Calculated properties

Q: What does HSE06 give for Sc2YAl2N5 (R3m)?
A: The calculated band gap is 1.16 eV.

Q: What does r2SCAN give for AlGa4P3As2 (R3m, No. 160) (remark: doubtful)?
A: The electron effective mass is 0.14 electron masses.

Task: estimate the HSE06 result for Ca2NiPd (Fm-3m) (on the lattice of Ca2PtPd) (remark: doubtful: the cells may be in different spin or electronic states, so their differences needn't come from the stated change).
Answer: lowest optical phonon at the zone centre (negative if imaginary) 69.42 cm⁻¹

Q: What does HSE06 give for KIn2Cu3P2 (R-3m)?
A: The formation energy is -0.09 eV per atom.

Task: estimate the r2SCAN result for V3W5 (Im-3m).
Answer: density 14.96 g/cm³, mean distance to the nearest neighbour 2.684 Å, lattice constant a 6.198 Å and mean distance from the V site to its 8 nearest neighbours 2.684 Å

Task: estimate the r2SCAN result for monoclinic Cu2GeS3 (-1.5% (001) biaxial strain).
Answer: lattice constant a 6.326 Å, lattice constant b 11.04 Å, lattice constant c 6.494 Å, density 4.571 g/cm³, mean distance to the nearest neighbour 2.233 Å and shortest distance from Ge to its first shell of neighbours 2.199 Å
In experiments on Cu2GeS3 (Cc), a = 6.449, b = 11.319, c = 6.428 Å (on the paper's own axes). In experiments on unstrained Cu2GeS3 (Cc), the density is 4.36 g/cm³.

Q: What does LDA give for Zn2CdMgO4 (Cmmm, No. 65) (+2.25% [010]/[001] shear strain)?
A: The calculated band gap is 0.89 eV.

Task: estimate the LDA result for SrMg2H6 (P-31m).
Answer: bulk modulus 40 GPa

Q: What does HSE12s give for ZnPtHfMg (F-43m, No. 216)?
A: The calculated band gap is 0.00 eV.

Q: What does r2SCAN give for ZnCaPH (R-3m, No. 166)?
A: The hole mass (harmonic mean over directions) is 0.322 m_e.

Q: What does rVV10 give for HfRuI6 (P-31m) (remark: without LO-TO splitting)?
A: The highest zone-center phonon is 187 cm⁻¹.

Task: estimate the PET-OMat-S (machine-learned potential) result for TlKS2 (P-6m2, No. 187).
Answer: formation energy -0.60 eV per atom

Q: What does HSE06 give for OsTaP (P-62m, No. 189)?
A: The calculated band gap is 0.00 eV.

Task: estimate the r2SCAN result for Mg4Se3O (P-43m, No. 215).
Answer: volume 21.7 Å³ per atom

Q: What does HSE03 give for TaLuSe4 (P2/c, No. 13)?
A: The calculated smallest direct gap is 1.047 eV, the hole mass (harmonic mean over directions) is 0.319 m_e, the shear modulus (Hill average) is 24.72 GPa, the Young's modulus (Hill average) is 65.99 GPa, the Poisson's ratio (Hill average) is 0.335 and the longitudinal speed of sound in a polycrystal is 3.625 km/s.

Task: estimate the r2SCAN result for 1T-TiSe2 (P-3m1) (+1.5% shear strain between [1-100] and [0001]).
Answer: density of states within about 0.2 eV of the Fermi level 0.233 states/eV per atom and mean Fermi velocity 3.272 10⁵ m/s

Task: estimate the BEEF-vdW result for Ga2CuAgSe2Te2 (C2, No. 5).
Answer: volume 27.7 Å³ per atom

Q: What does LDA give for Zr2LiNa3Se6 (C2/m, No. 12) (remark: doubtful: it includes the strain energy of another functional's geometry)?
A: The formation energy is -1.31 eV per atom.

Task: estimate the r2SCAN result for ordered Ge0.25Si0.75 (P3m1, No. 156) (-1.2% (0001) biaxial strain).
Answer: energy relative to the unstrained cell 4.432 meV/atom and mean in-plane stress, positive in tension -2.878 GPa

Q: What does HISS give for PtTa (Cmcm, No. 63)?
A: The density of states within about 0.2 eV of the Fermi level is 0.522 states/eV per atom and the mean Fermi velocity is 4.509 10⁵ m/s.

Q: What does vdW-DF-C09 give for Ni2LuCaAs2 (P-3m1, No. 164) (remark: doubtful: it includes the strain energy of another functional's geometry)?
A: The formation energy is -0.92 eV per atom.

Task: estimate the MACE-MPA-0 (machine-learned potential) result for Ag3Si (Cmmm, No. 65).
Answer: volume 17.2 Å³ per atom

Q: What does PET-OMat-S (machine-learned potential) give for Sc2C (P-3m1) (+1% biaxial strain in the (0001) plane, other dimensions held)?
A: The lowest optical phonon at the zone centre (negative if imaginary) is 197.0 cm⁻¹.

Q: What does HSE06 give for ThLiNSe (R-3m, No. 166)?
A: The calculated band gap is 2.73 eV.